formula  space group  case  expt.  functional  remark  result
Pa2Mo  I4/mmm  (102) surface  -  DFT-r2SCAN  -  surface energy 1.8 J/m2
Be8Cd31IrTe40  P1, triclinic  -  -  r2SCAN+rVV10  -  formation energy -0.5 eV/atom
Hf2Be2Ga  P4/mbm  -  -  DFT-r2SCAN  -  shear modulus 105 GPa; Young's modulus 248 GPa
antifluorite Li2O  -  -  density = 2.013 g/cm³ (given as specific gravity)  DFT-HSE06  -  theoretical least direct gap 7.19 eV; density 2.08 g/cm³; energy above competing phases -710 meV/atom
Lu4N3Sn  P63/mmc, hexagonal  (0001) slab  -  DFT-r2SCAN  -  surface energy 1.9 J/m2
Co3Ni13  Amm2  -  -  DFT-r2SCAN  -  formation energy 0.0 eV/atom
MoCo2B4  Immm  -  Young's modulus = 420 GPa (nanoindentation)  DFT-r2SCAN  -  shear modulus 199 GPa; Young's modulus 494 GPa
Cs2Mg3P4Sn  Ibam, orthorhombic  -  -  DFT-HSE06  -  theoretical least direct gap 2.19 eV; theoretical band gap with spin-orbit coupling 2.19 eV
Sc8VN6  R-3  -  -  r2SCAN+rVV10  -  density 4.01 g/cm³; energy above competing phases 122 meV/atom; cohesive energy 6.19 eV/atom; states at Fermi level 0.20 per eV per atom
hexagonal La2O2S  P-3m1  -  -  DFT-r2SCAN  -  theoretical band gap 3.4 eV
CdLi8  I4/mmm, tetragonal  (001) slab  -  DFT-r2SCAN  -  surface energy 0.5 J/m2
BeCdP4Si2  I-42m, tetragonal  -  -  DFT-HSE06  -  theoretical least direct gap 1.46 eV
Ce2NiGa10  I4/mmm  (114) surface  -  DFT-r2SCAN  -  work function 4.1 eV
dittmarite-type KMnPO4·H2O  -  -  -  r2SCAN+U  -  theoretical band gap 4.1 eV
Nb3N2  C2/m  (131) surface  -  DFT-r2SCAN  -  surface energy 1.7 J/m2
CoTiAs2O6  C2/c  (110) surface, on: cation  -  r2SCAN+U  -  adsorption energy of CO on a metal or metalloid ion -0.72 eV; adsorption energy of H2O on a metal or metalloid ion -1.14 eV; adsorption energy of CO on a metal or metalloid ion less that of H2O 0.43 eV
Ag16CrS24Sn7Te8Zn8  Cm, monoclinic  -  -  r2SCAN+rVV10  -  density 5.29 g/cm³; energy above competing phases 104 meV/atom; cohesive energy 3.30 eV/atom; states at Fermi level 0.00 per eV per atom
B3CoMn  Cmcm, orthorhombic  (131) slab  -  DFT-r2SCAN  on (131), next to B and Co  energy of H2's fragments side by side in r2SCAN -0.98 eV
Ag2CdO4  I41/a  -  -  DFT-r2SCAN  -  net magnetic moment 0.0 μB/atom
B6Rh8Sr3  Fmmm, orthorhombic  -  -  DFT-r2SCAN  -  bulk modulus 174 GPa
Ag2BaGeTe4  I222, orthorhombic  -  -  HSE06 with spin-orbit coupling where it matters, at 300 K  -  density-of-states mass of the holes in HSE06 0.41 mₑ
AsSSc3  Pnma, orthorhombic  -  -  DFT-r2SCAN  the magnetic order is undecided  largest atomic moment 0.16 μB; magnetisation 0.00 T; size of the spin polarisation at Fermi level 0.00 %; lead of parallel spins over the best other order -1 meV per magnetic atom
KCu3Te2  C2/m  -  -  r2SCANh  -  theoretical least direct gap 1.43 eV; density 5.67 g/cm³; energy above competing phases -5 meV/atom
Cr3Ir7  C2/m, monoclinic  (11-2) slab, spin polarization neglected  -  DFT-r2SCAN  -  surface energy 2.6 J/m2